{"compound": "BaLa4Ti4O15", "space_group": "P-3c1, No. 165", "method": "HSE06 hybrid DFT", "computed E_g^dir [eV]": 4.23, "bandgap calculated with spin–orbit coupling (SOC) [eV]": 4.20, "measured": "band gap = 3.85 eV (powder, diffuse reflectance onset)"}
{"compound": "YScO3 (yttrium scandate)", "space_group": "Ibca, No. 73", "method": "GW (G0W0 from r2SCAN)", "computed E_g^dir [eV]": 6.26, "renormalisation factor Z at the valence-band maximum": 0.77, "quasiparticle residue at the bottom of the conduction band": 0.82, "bandgap calculated with spin–orbit coupling (SOC) [eV]": 6.23, "computed SOC-corrected minimum direct gap [eV]": 6.26, "measured": "YScO3 (phase not stated): band gap = 5.8 eV (film, co-sputtered on Ge)"}
{"compound": "Li2MoO3(TeO3)", "space_group": "P2_1/c, No. 14", "method": "r2SCAN meta-GGA", "computed E_g^dir [eV]": 3.46, "bandgap calculated with spin–orbit coupling (SOC) [eV]": 3.34}
{"compound": "Li4PN3", "space_group": "Cc, No. 9", "method": "HSE06 hybrid DFT", "computed E_g^dir [eV]": 4.06, "bandgap calculated with spin–orbit coupling (SOC) [eV]": 3.47}